Simulation summary

crystal	symmetry	case	theory	remark	result	expt.
rhombohedral Sb2Se3	-	-	LDA	-	volume 26 Å³/atom	Sb2Se3 (Pnma): volume = 26.92 Å³/atom (diffraction)
tetragonal MgF2 (110)	-	6.5 Å thin film	HSE06@PBE	-	electron affinity 2.7 eV	-
3C-SiC	F-43m	(110) surface, 6.2 Å film, hydrogen-capped	LDA	-	electron affinity 2.9 eV	-
ZnSnN2 (11-20)	#187	3.6 Å thin film	LDA	-	surface energy 1.3 J/m2	-
TiTaMo2Si8	#21	-	r2SCAN	-	density of states within about 0.4 eV of the Fermi level 0.341 states/eV per atom	-
Cs2GeF6 (110)	#225	6.5 Å thin film	PBE0@PBE	-	calculated smallest direct gap 8.990 eV	-
Ni20B6Sn3	#225	neutral B vacancy, 29-atom simulation cell, with respect to the elemental phases	PBEsol	doubtful	formation energy 1.9 eV	-
Zr2NC (11-20)	#166	4.9 Å thin film	MACE-MPA-0 (machine-learned potential)	-	surface energy 3.0 J/m2	-
GaBP2	Pmc21	-	PBE	doubtful: the gap is so narrow that the bands may be inverted	electron effective mass 0.33 m_e	-
CdNiO2	#166	neutral O vacancy, 32-atom supercell	LDA	doubtful: the moment doesn't fit the electron count, so bands are partly filled on this k-mesh	net spin moment of the cell 0.876 μB; largest spin moment on one atom 1.429 μB	-
ScBSO2	Cc	-	MACE-MPA-0 (machine-learned potential)	-	shear modulus (Hill average) 44.78 GPa; Young's modulus (Hill average) 119.0 GPa; highest zone-centre vibration of the computed cell 1213 cm⁻¹; Poisson's ratio (Hill average) 0.329; longitudinal speed of sound in a polycrystal 7.485 km/s; transverse speed of sound in a polycrystal 3.776 km/s	-
corundum-type In2O3	-	substitutional N on the O site, doped with 16.7% nitrogen	r2SCAN+D4	-	net spin moment of the cell 1 μB; largest spin moment on one atom 0.578 μB	-
vacancy-ordered double perovskite Cs2SnI6	-	substitutional S on the I site, 1-in-24 replacement	r2SCAN+rVV10	-	net spin moment of the cell 1 μB; largest spin moment on one atom 0.444 μB	-
ordered SnS0.5Se0.5	#38	-	rev-vdW-DF2	-	volume 25 Å³/atom	-
MgCdS2	P3m1	-	HSE06	-	calculated band gap 3.0 eV	-
ordered Sb2S1.5Te1.5 (010)	#12	6.1 Å thin film	PBEsol	doubtful: the gap is so narrow that the bands may be crossed or inverted	calculated smallest direct gap 0.070 eV	-
alpha-cristobalite SiO2	P43212	-	MACE-MPA-0 (machine-learned potential)	-	formation energy -3.0 eV/atom	formation enthalpy = -909.5 kJ/mol (α-cristobalite, 298 K)
Li2CaSiO4 (100)	#121	7.6 Å thin film	r2SCAN	-	electron affinity 3.0 eV	-
Hf5NbC6	P-3m1	neutral C vacancy (site 1 of 3), 48-atom cell	PBEsol	-	density of states within about 0.4 eV of the Fermi level 0.232 states/eV per atom	-
MgCd2O3	P3m1	-	PBEsol	-	lattice constant a 3.438 Å; lattice constant c 8.655 Å; density 5.569 g/cm³; mean distance to the nearest neighbour 2.081 Å; shortest distance between two atoms 1.949 Å	-
In2GaSe3	#1	sheet, number of layers: 1	r2SCAN+D3(BJ)	-	calculated smallest direct gap 2.251 eV	-
Ti2Co3Ga	#194	-	PBEsol	doubtful: it includes the strain energy of another functional's geometry	formation energy -0.4 eV/atom	-
PbSi3C3Sn	#6	-	PET-OMAD-S (machine-learned potential)	-	highest zone-centre vibration of the computed cell 868.6 cm⁻¹	-
Ca2ZrTiO6	I4/m	-	HSE06	-	calculated band gap 4.4 eV	-
Bi2Br3I3	Cm	sheet, 1 layer	PBE	-	electron effective mass 0.47 m_e	-
PtZnGa2Al2 (010)	#160	8.4 Å thin film	PBEsol	-	work function 4.5 eV	-
SnSi2	#141	-	RPBE	-	calculated smallest direct gap 0.152 eV	-
AlB3N4	#187	-	PET-MAD-S 1.6 (machine-learned potential)	doubtful: it includes the strain energy of another functional's geometry	energy of mixing from BN and AlN in the P-6m2 structure 641.2 meV/atom	-
Zn2Al5	#12	substitutional Sn on the Zn site, biaxial ε∥ = +1.5% in (001) ({311} in cubic indices), 1/10 substitution	r2SCAN	doubtful: it includes the strain energy of another functional's geometry	substitution energy 0.5 eV	-
Ni4AuCuSn2	R-3m	Fe substituting for Ni (next to 1 Au, 3 Cu, 6 Ni and 4 Sn), 6.25% Fe	AM05	-	density of states within about 0.4 eV of the Fermi level 0.605 states/eV per atom; spin polarisation near the Fermi level -12.25 %; net spin moment of the cell 2.471 μB; largest spin moment on one atom 2.135 μB	-
GeAs	I4mm	(100) surface, 13.1 Å film	r2SCAN	doubtful: it includes the strain energy of another functional's geometry	surface energy 0.6 J/m2	-
Bi2Te3	#166	-	PBE0@PBE	-	calculated smallest direct gap 0.953 eV	smallest direct gap = 0.18 eV